How well do first-principles methods describe Li2B4O7 (I41cd)?

C66
- calculated, revPBE+D3: 48 GPa
- calculated, rVV10: 52.5 GPa
- calculated, r²SCAN+D4: 57.6 GPa
- calculated, PBE0: 58.9 GPa
- calculated, optB88-vdW: 53.9 GPa
- calculated, vdW-DF-cx: 52.6 GPa
- calculated, PBEsol: 54.9 GPa
- calculated, r²SCAN: 57.9 GPa
- calculated, PBE+D3: 54.7 GPa
- calculated, PBE: 54.3 GPa
- calculated, LDA: 56 GPa
- calculated, HSE06+D3: 59.1 GPa
- calculated, HSE06: 58.8 GPa
- calculated, rev-vdW-DF2: 54.2 GPa
- lab: 46.7 GPa (tetragonal (4mm), single crystal)
- lab: 46.4 GPa (tetragonal)
- lab: 47.5 GPa (single crystal, 298 K)
- lab: 48.2 GPa (single crystal, 298 K, plate resonance)

Volume
- calculated, MS2: 9.03 Å³/atom
- calculated, PBE0: 9.25 Å³/atom
- calculated, vdW-DF-cx: 8.9 Å³/atom
- calculated, r²SCANh: 8.92 Å³/atom
- calculated, LDA: 8.54 Å³/atom
- calculated, HSE06: 9.26 Å³/atom
- calculated, r²SCAN: 8.98 Å³/atom
- calculated, PBEsol: 9.1 Å³/atom
- calculated, PET-OMat (a learned potential that was trained on PBE), at its own relaxed structure and not DFT's: 9.58 Å³/atom
- calculated, PBE: 9.58 Å³/atom
- calculated, revPBE: 10.03 Å³/atom
- calculated, vdW-DF3-opt2: 8.88 Å³/atom
- calculated, SCAN: 8.88 Å³/atom
- calculated, optB88-vdW: 8.95 Å³/atom
- lab: 8.89 Å³/atom (diffraction)
- lab: 8.85 Å³/atom (diffraction)

Band gap
- calculated, revPBE+D3: 6.47 eV
- calculated, r²SCAN: 6.58 eV
- calculated, HSE06: 7.76 eV
- calculated, PBEsol: 5.78 eV
- calculated, optB86b-vdW: 6.09 eV
- calculated, SCAN: 6.57 eV
- calculated, HSE06+D3: 7.95 eV
- calculated, PBE: 5.64 eV
- calculated, HSEsol: 7.61 eV
- calculated, rVV10: 5.70 eV
- calculated, r²SCAN0: 8.92 eV
- calculated, vdW-DF3-opt2: 5.95 eV
- calculated, PBE0: 8.27 eV
- calculated, LDA: 6.02 eV
- lab: 7.3 eV (optical gap, absorption edge)